DFT results

At the BEEF-vdW level, Cu2ZnPbS2Se2 (Fmm2) shows a volume of 23.6 Å³ per atom. At the MACE-MPA-0 (machine-learned potential) level, Ir5Ni intermetallic (P4/mmm) shows a volume of 13.9 Å³ per atom. At the PBEsol level, Cd6Rh2Pt intermetallic (P-3m1) shows a volume of 17.4 Å³ per atom. According to r²SCAN, La4SiO8 (C2/m) has a volume of 16.4 Å³ per atom. According to SevenNet-l3i5 (machine-learned potential), VPb2 intermetallic (Fddd) has a volume of 22.6 Å³ per atom. At the PET-OMat-S (machine-learned potential) level, the iron germanide Fe5Ge (P-3m1) ((11-20) plane strained biaxially by -1%) shows a volume of 11.5 Å³ per atom. According to r²SCAN, TaMnPtRh (I-4m2) has a volume of 15.1 Å³ per atom. According to PBEsol, Li2MgZrSeS3 (Pm) has a volume of 18.0 Å³ per atom. According to r²SCAN+D3(BJ), SeO2 (P212121) has a volume of 14.3 Å³ per atom. As measured, SeO2 (P42/mbc) has a volume of 14.58 Å³/atom (139 K, diffraction). According to r²SCAN, the lanthanum platinum oxide La4PtO8 (Cmmm) (under 3 GPa) has a volume of 14.2 Å³ per atom. According to r²SCAN+D3(BJ), ordered In0.5Ga0.5Te (P3m1) has a volume of 33.1 Å³ per atom. At the HSE06 level, Pb2HgS2Cl2 (C2/m) ((001) plane strained biaxially by +2%) shows a volume of 33.2 Å³ per atom.